First-principles data

According to PBEsol, monoclinic CuBOSe [Cc] has a ρ of 5.536 g/cm³, an average nearest-neighbour interatomic distance of 1.824 angstrom, a unit-cell parameter a of 6.719 angstrom, a unit cell dimension b of 8.482 angstrom, a c-axis lattice parameter of 4.310 angstrom and a cell angle beta (conventional cell) of 124.2 degrees.
At the r2SCAN level, hexagonal Al$_2$SrP$_2$ [P6$_3$/mmc] shows a ρ of 2.968 g/cm³, an average nearest-neighbour interatomic distance of 2.570 angstrom, a unit-cell parameter a of 3.900 angstrom, a c-axis lattice parameter of 17.29 angstrom and a ⟨d$_{NN}$⟩ (P site, 3-fold coordination) of 2.449 angstrom.
According to r2SCAN, tetragonal NbSiAs [P4/nmm] has a ρ of 6.694 g/cm³, an average nearest-neighbour interatomic distance of 2.612 angstrom, a unit-cell parameter a of 3.503 angstrom, a c-axis lattice parameter of 7.921 angstrom and a ⟨d$_{NN}$⟩ (As site, 9-fold coordination) of 2.872 angstrom. As measured, NbSiAs (P4/nmm) has a = 3.491, c = 7.899 Å.
At the r2SCAN level, monoclinic Zn$_3$PBrI$_2$ [Pm] shows a ρ of 4.619 g/cm³, an average nearest-neighbour interatomic distance of 2.446 angstrom, a unit-cell parameter a of 6.759 angstrom, a unit cell dimension b of 4.090 angstrom, a c-axis lattice parameter of 7.293 angstrom and a cell angle beta (conventional cell) of 90.75 degrees.
At the HSE06 level, orthorhombic ZrHf$_2$Mg$_3$O$_9$ [Cmmm] shows a ρ of 5.402 g/cm³, an average nearest-neighbour interatomic distance of 2.041 angstrom, a unit-cell parameter a of 5.684 angstrom, a unit cell dimension b of 18.13 angstrom, a c-axis lattice parameter of 3.968 angstrom and a ⟨d$_{NN}$⟩ (Mg site, 12-fold coordination) of 2.836 angstrom.
At the r2SCAN level, MgO2 [Immm] shows a ρ of 3.287 g/cm³, an average nearest-neighbour interatomic distance of 1.694 angstrom, a unit-cell parameter a of 3.485 angstrom, a unit cell dimension b of 3.865 angstrom, a c-axis lattice parameter of 4.224 angstrom and a ⟨d$_{NN}$⟩ (Mg site, 8-fold coordination) of 2.174 angstrom. Measurements on MgO2 (Pa-3) find a density of 3.3 g/cm³.
At the r2SCAN level, orthorhombic NiCuBa$_2$Ge$_6$ [Amm2] shows a ρ of 6.666 g/cm³, an average nearest-neighbour interatomic distance of 2.634 angstrom, a unit-cell parameter a of 6.404 angstrom, a unit cell dimension b of 6.374 angstrom, a c-axis lattice parameter of 10.16 angstrom and a ⟨d$_{NN}$⟩ (Ni site, 5-fold coordination) of 2.428 angstrom.
At the HSE06 level, Hg2Zn2Se3S [C2] shows a ρ of 6.599 g/cm³, an average nearest-neighbour interatomic distance of 2.458 angstrom, a unit-cell parameter a of 13.01 angstrom, a unit cell dimension b of 5.888 angstrom, a c-axis lattice parameter of 5.881 angstrom and a cell angle beta (conventional cell) of 116.6 degrees.
At the r2SCAN level, Fr2AgBiBr3Cl3 [No. 42] shows a ρ of 5.345 g/cm³, an average nearest-neighbour interatomic distance of 2.984 angstrom, a unit-cell parameter a of 10.92 angstrom, a unit cell dimension b of 11.34 angstrom, a c-axis lattice parameter of 11.13 angstrom and an average distance from Cl to its 2 nearest neighbors of 2.726 angstrom.
According to r2SCAN, tetragonal PbHfO$_4$ [I4$_1$/a] has a ρ of 10.36 g/cm³, an average nearest-neighbour interatomic distance of 2.093 angstrom, a unit-cell parameter a of 5.195 angstrom, a c-axis lattice parameter of 10.69 angstrom and an average distance from Pb to its 6 nearest neighbors of 2.279 angstrom.
According to r2SCAN, tetragonal Zn$_3$CdO$_4$ [P$\bar{4}$m2] has a ρ of 5.999 g/cm³, an average nearest-neighbour interatomic distance of 2.007 angstrom, a unit-cell parameter a of 3.295 angstrom, a c-axis lattice parameter of 9.498 angstrom and a ⟨d$_{NN}$⟩ (Cd site, 4-fold coordination) of 2.194 angstrom.
According to r2SCAN, cubic Y$_2$BaO$_4$ [Fd$\bar{3}$m] (ε$_{biax}$ = +2.25% in the (110) plane) has a ρ of 4.987 g/cm³, an average nearest-neighbour interatomic distance of 2.343 angstrom, a min. O–1NN distance of 2.302 angstrom, a longest O bond length in the first coordination shell of 2.552 angstrom and a strain perpendicular to the (110) plane of -2.131 %.